DFT results

With r2SCAN+rVV10, we obtain for NbSe2I2 [C2/m] a volume per atom of 30.3 Å³/atom.
With r2SCAN with spin-orbit coupling, we obtain for Au1 P1 Si1 [R3m, No. 160] a CBM spin splitting (r2SCAN) of 88 meV, a fraction of the valence-band-edge spin texture along a single axis (r2SCAN) of 85 %, a r2SCAN spin splitting at the valence band maximum of 16 meV, a Rashba parameter at the VBM (r2SCAN) of 0.23 eV Å and a valley splitting at the valence band maximum (r2SCAN) of 0.000 meV.
With DFT (r2SCAN), we obtain for As1 Li2 [P-62c, No. 190] a magnetization M of 0.00 μB/atom.
Calculations on elpasolite Cs₂LiLuCl₆ with r2SCAN+rVV10 yield a volume per atom of 27.4 Å³/atom.
Calculations on La2Hf3O9 [Pmma] with DFT (r2SCAN) yield a magnetization M of 0.00 μB/atom.
With DFT (r2SCAN), we obtain for P2 Se6 Zn2 [R-3, No. 148] a me* of 0.21 m0.
With DFT (r2SCAN), we obtain for NaUO3 [Pnma] a magnetization M of 0.00 μB/atom.
Calculations on Ag1 Br1 [R-3m, No. 166] with vdW-DF-cx yield a theoretical minimum vertical gap between the valence and conduction bands of 1.09 eV. In experiments on Ag1 Br1 (phase not stated), the smallest direct gap is 4.44 eV (4.2 K, exciton peak plus binding energy, optical absorption).
Calculations on N1 Na3 O3 [Cmm2, No. 35] with DFT (r2SCAN) yield a volume per atom of 13.2 Å³/atom.
Calculations on α-TiNBr [Pmmn] with r2SCAN+D4 yield a heat of formation of -1.65 eV atom⁻¹.
Calculations on B1 Fe1 Nb1 [P-62m, No. 189] with DFT (r2SCAN) yield a volume per atom of 11.1 Å³/atom. When B1 Fe1 Nb1 (P-62m) is measured, the volume is 11.22 Å³/atom (diffraction).
With r2SCAN, for the best-conducting or the mean polarisation, we obtain for Al1 Si2 Y2 [Immm, No. 71] a first plasmon energy Ep (best-conducting or mean polarisation) of 15.19 eV.
With r2SCAN, from the optical spectrum, we obtain for Al8 Cu1 Pt3 [R-3m, No. 166] (wavelength: 532, thickness: 10) an intraband plasma energy ħω_p of 7.33 eV.
With DFT (r2SCAN), we obtain for Na2PbSnF6 [R3] a volume per atom of 15.9 Å³/atom.
Calculations on O3 Rb1 Tc1 [Pm-3m, No. 221] with DFT (r2SCAN) yield a heat of formation of -1.69 eV atom⁻¹.
Calculations on LiMgN [P4/nmm] with rev-vdW-DF2 yield a ρ_calc of 2.67 g cm⁻³ and an E_compound − E_competing phases of 162 meV atom⁻¹. As measured, LiMgN (antifluorite type) has a density of 2.41 g/cm³.
Calculations on Al5 B4 Hf1 Mg2 [P-6m2, No. 187] (wavelength: 532, thickness: 10) with PBEsol, for the best-conducting or the mean polarisation yield a first plasmon energy Ep (best-conducting or mean polarisation) of 7.33 eV.
Calculations on Li2Ti3ReSi3 [Amm2] with DFT (r2SCAN) yield a theoretical electronic band gap of 0.00 eV.
Calculations on O3 Ti1 Tl2 [Pnma, No. 62] with hybrid DFT (HSE06) yield a theoretical minimum vertical gap between the valence and conduction bands of 3.02 eV and a theoretical electronic band gap Eg with SOC included of 2.79 eV.
Calculations on NaCuHfSe3 [Cmcm] with DFT (r2SCAN) yield a clamped-ion dielectric permittivity ε(∞) of 8.97.
Calculations on Cs3MgH4F [I4/mcm] with DFT (r2SCAN) yield a ρ_calc of 3.51 g cm⁻³, an E_compound − E_competing phases of 9 meV atom⁻¹ and an atomization energy per atom of 2.45 eV atom⁻¹.
Calculations on K2 S3 Ti1 [Cmcm, No. 63] with r2SCAN+rVV10 yield a ρ_calc of 2.37 g cm⁻³, an E_compound − E_competing phases of -36 meV atom⁻¹ and an atomization energy per atom of 4.27 eV atom⁻¹.
Calculations on Hg1 Pb7 Pd4 [P-43m, No. 215] with r2SCAN, for the best-conducting or the mean polarisation yield a first plasmon energy Ep (best-conducting or mean polarisation) of 11.79 eV.
With DFT (r2SCAN), we obtain for F1 H1 Li4 Pd2 [P3m1, No. 156] a heat of formation of -1.09 eV atom⁻¹.